First-principles data

* GeBi2Te4 (space group R-3m), +0.75% uniaxial strain along [1-100]: hybrid DFT (HSE06) computed band gap 1.0 eV [expt.: unstrained GeBi2Te4 (R-3m): band gap = 0.2 eV]
* Ta3Cu2 (space group I4/mmm): DFT (r2SCAN) computed band gap 0.0 eV
* K2TlVSe4 (space group I-42m): DFT (r2SCAN) computed band gap 1.5 eV
* CsNaMg2As2 (space group P4mm): DD-RSH-CAM computed band gap 1.7 eV
* ScCuCoGa (space group F-43m): LAK computed band gap 0.0 eV
* In2Ga2As3Sb (space group Cmm2): hybrid DFT (HSE06) computed band gap 0.3 eV
* Si2CGe (space group P3m1): hybrid DFT (HSE06) computed band gap 0.0 eV
* Ga3NAs2 (space group I-4m2): hybrid DFT (HSE06) computed band gap 0.3 eV
* InGeGaTe3 (space group I4mm), +1% biaxial strain in the (100) plane: DFT (PBEsol) computed band gap 0.0 eV
* MgAgGaTe3 (space group Cm): vdW-DF (remark: doubtful: the gap is so narrow that the bands may be crossed or inverted) computed band gap 0.0 eV
* HfNi4 (space group I4/m): DFT (LDA) computed band gap 0.0 eV
* fluorite CaF2: DD-RSH-CAM computed band gap 13.3 eV [expt.: band gap = 12.0 eV]
* GaBNAs (space group Amm2), in the AlBNAs lattice: HSE06+D3(BJ) computed band gap 2.3 eV
* Ag2Cu (space group I4/mmm): hybrid DFT (HSE06) computed band gap 0.0 eV
* NiIn2 (space group I4/mcm), on the lattice of IrIn2: hybrid DFT (HSE06) computed band gap 0.0 eV
* In5Al3As8 (space group Cm): hybrid DFT (HSE06) computed band gap 1.1 eV
* In4SbBi3 (space group P-43m): rev-vdW-DF2 computed band gap 0.0 eV
* BeZnTe2 (space group Pmn21), -2.4% uniaxial strain along [001]: DFT (r2SCAN) computed band gap 2.2 eV
* Ca4LaB3O10 (space group Cm), under 2.5 GPa pressure: hybrid DFT (HSE06) computed band gap 6.2 eV
* CaInGe (space group P6_3/mmc): HISS computed band gap 0.0 eV
* Nb3CoMo4 (space group P4/mmm): LDA+SOC computed band gap 0.0 eV
* GaAl2N3 (space group I-4m2), at 1.5 GPa: mBJ computed band gap 4.4 eV [expt.: GaAl2N3 (alloy, P63mc): band gap = 4.87 eV (film, optical transmittance and reflectance)]
* PdO2 (space group P-3m1), in the NiO2 lattice: r2SCAN+D3(BJ) computed band gap 1.4 eV
* ordered Hf0.5Ti0.5SiO4 (space group I-4m2), in the HfSnSi2O8 lattice: r2SCAN0+SOC computed band gap 5.2 eV